Computed values

Within r2SCAN+rVV10, ZnBe2S3 in P42/mnm is found to have a calculated minimum direct band gap of 3.93 eV.
Within r2SCAN, CuMgAuO2 in Cccm is found to have a calculated minimum direct band gap of 1.05 eV.
rocksalt aluminum nitride was studied in HSE06, where its calculated minimum direct band gap equals 7.26 eV. When AlN (F-43m) is measured, the smallest direct gap is 5.93 eV (film, spectroscopic ellipsometry).
Within r2SCAN, Sr3RuSb3 in Cmce is found to have a calculated minimum direct band gap of 0.28 eV.
Within HSE06, cubic NaBaGeTaO6 in F-43m, No. 216 is found to have a calculated minimum direct band gap of 5.25 eV.
Within r2SCAN+U, orthorhombic Mg3K2O4 in Ibam, No. 72 is found to have a calculated minimum direct band gap of 3.79 eV.
orthorhombic Ba2Sb2Te5 in P2_12_12_1, No. 19 was studied in HSEsol, where its calculated minimum direct band gap equals 1.26 eV, its calculated SOC-corrected band gap equals 1.02 eV, its volumetric mass density equals 6.02 g/cc and its energy relative to competing phases equals 55 meV atom⁻¹.
hexagonal HfMgS2 in P6_3/mmc, No. 194 was studied in HSE06, where its calculated minimum direct band gap equals 1.48 eV.